Calculated properties

MoWB4 in R-3m, 2 + 2 superlattice by SevenNet-l3i5 (machine-learned potential) => elastic constant C$_{44}$ 115.3 GPa, Poisson's ratio (Hill) 0.328, longitudinal wave speed c$_L$ in a polycrystal 7.198 km s⁻¹, polycrystalline transverse sound velocity 3.641 km s⁻¹, Debye temperature derived from elastic moduli 578.2 K
Sc$_2$SeTe in R3m by PET-OMAD-S (machine-learned potential) => elastic constant C$_{44}$ 61.37 GPa, maximum phonon frequency at Γ (simulation cell) 258.5 cm^-1, Poisson's ratio (Hill) 0.245, longitudinal wave speed c$_L$ in a polycrystal 5.000 km s⁻¹, polycrystalline transverse sound velocity 2.905 km s⁻¹, Debye temperature derived from elastic moduli 343.2 K
V$_3$WZr$_2$ in R-3m by PET-OMat-S (machine-learned potential) => elastic constant C$_{44}$ 18.83 GPa, Poisson's ratio (Hill) 0.420, longitudinal wave speed c$_L$ in a polycrystal 4.443 km s⁻¹, polycrystalline transverse sound velocity 1.652 km s⁻¹, Debye temperature derived from elastic moduli 216.6 K
AgAuTa$_6$ in P4/mmm, superlattice, 1/1 stacking by EAM (force field) => elastic constant C$_{44}$ 76.31 GPa, Poisson's ratio (Hill) 0.357, longitudinal wave speed c$_L$ in a polycrystal 3.955 km s⁻¹, polycrystalline transverse sound velocity 1.866 km s⁻¹, Debye temperature derived from elastic moduli 237.1 K
CuMoTi in P4/nmm by EAM (force field) => elastic constant C$_{44}$ 82.55 GPa, Poisson's ratio (Hill) 0.294, longitudinal wave speed c$_L$ in a polycrystal 5.513 km s⁻¹, polycrystalline transverse sound velocity 2.976 km s⁻¹, Debye temperature derived from elastic moduli 399.5 K
SmScAs<sub>2</sub> (samarium scandium arsenide) in R-3m by PET-OMat-S (machine-learned potential) => elastic constant C$_{44}$ 58.44 GPa, maximum phonon frequency at Γ (simulation cell) 242.0 cm^-1, Poisson's ratio (Hill) 0.251, longitudinal wave speed c$_L$ in a polycrystal 4.731 km s⁻¹, polycrystalline transverse sound velocity 2.726 km s⁻¹, Debye temperature derived from elastic moduli 314.6 K
Cr2Ga in I4/mmm by r²SCAN => elastic constant C$_{44}$ 113.8 GPa, Poisson's ratio (Hill) 0.273, longitudinal wave speed c$_L$ in a polycrystal 6.747 km s⁻¹, polycrystalline transverse sound velocity 3.770 km s⁻¹, Debye temperature derived from elastic moduli 542.0 K
Ga$_4$LaPt$_4$Y in P4/nmm, superlattice, 2/2 stacking by SevenNet-0 (machine-learned potential) => elastic constant C$_{44}$ 3.18 GPa, Poisson's ratio (Hill) 0.479, longitudinal wave speed c$_L$ in a polycrystal 3.195 km s⁻¹, polycrystalline transverse sound velocity 0.641 km s⁻¹, Debye temperature derived from elastic moduli 81.26 K
CuIr$_2$Ti in P4/mmm by PET-OMat-S (machine-learned potential) => elastic constant C$_{44}$ 140.5 GPa, maximum phonon frequency at Γ (simulation cell) 222.3 cm^-1, Poisson's ratio (Hill) 0.307, longitudinal wave speed c$_L$ in a polycrystal 4.979 km s⁻¹, polycrystalline transverse sound velocity 2.629 km s⁻¹, Debye temperature derived from elastic moduli 363.2 K
Hg5ZnSeSTe4 in P3m1, 1 + 1 superlattice by Stillinger-Weber (force field) => elastic constant C$_{44}$ 15.79 GPa, maximum phonon frequency at Γ (simulation cell) 321.4 cm^-1, Poisson's ratio (Hill) 0.344, longitudinal wave speed c$_L$ in a polycrystal 3.054 km s⁻¹, polycrystalline transverse sound velocity 1.490 km s⁻¹, Debye temperature derived from elastic moduli 159.9 K
2H-gallium arsenide by GFN1-xTB (tight binding) => elastic constant C$_{44}$ 22.59 GPa, Poisson's ratio (Hill) 0.274, Vickers hardness (empirical model) 4.365 GPa, longitudinal wave speed c$_L$ in a polycrystal 4.316 km s⁻¹, polycrystalline transverse sound velocity 2.408 km s⁻¹, Debye temperature derived from elastic moduli 276.4 K; vs experimental value: GaAs (F-43m): Poisson's ratio = 0.244 (isotropic average of measured elastic constants), longitudinal speed of sound = 5.15 km/s (acoustic velocity for backward Brillouin scattering), transverse speed of sound = 3.35 km/s (single crystal, 300 K, piezoelectrically active shear mode), Debye temperature = 344 K (0 K); GaAs (zinc blende, F-43m): microindentation hardness = 721 kgf/mm² (20 g load, PMT-3 microhardness tester)
AlAuHfNi in P-3m1 by PET-OMat-S (machine-learned potential) => elastic constant C$_{44}$ 60.30 GPa, maximum phonon frequency at Γ (simulation cell) 308.1 cm^-1, Poisson's ratio (Hill) 0.320, longitudinal wave speed c$_L$ in a polycrystal 4.365 km s⁻¹, polycrystalline transverse sound velocity 2.245 km s⁻¹, Debye temperature derived from elastic moduli 294.0 K
Ca$_6$OSn$_2$ in P-3m1 by MACE-MPA-0 (machine-learned potential) => elastic constant C$_{44}$ 19.39 GPa, Poisson's ratio (Hill) 0.233, longitudinal wave speed c$_L$ in a polycrystal 4.587 km s⁻¹, polycrystalline transverse sound velocity 2.708 km s⁻¹, Debye temperature derived from elastic moduli 299.0 K
CoFe$_4$MnPt$_2$ in P-6m2, superlattice, 1/1 stacking by PET-OMat-S (machine-learned potential) => elastic constant C$_{44}$ 37.90 GPa, Poisson's ratio (Hill) 0.377, longitudinal wave speed c$_L$ in a polycrystal 4.958 km s⁻¹, polycrystalline transverse sound velocity 2.203 km s⁻¹, Debye temperature derived from elastic moduli 316.7 K
Sr3Ca3Sn2O in P-3m1, 2 + 2 superlattice by GGA-PBEsol => elastic constant C$_{44}$ 13.91 GPa, Poisson's ratio (Hill) 0.238, longitudinal wave speed c$_L$ in a polycrystal 3.961 km s⁻¹, polycrystalline transverse sound velocity 2.322 km s⁻¹, Debye temperature derived from elastic moduli 251.8 K
CrNV in P-31m, superlattice, 2/2 stacking by PET-OMat-S (machine-learned potential) => elastic constant C$_{44}$ 147.1 GPa, Poisson's ratio (Hill) 0.294, longitudinal wave speed c$_L$ in a polycrystal 8.077 km s⁻¹, polycrystalline transverse sound velocity 4.362 km s⁻¹, Debye temperature derived from elastic moduli 671.4 K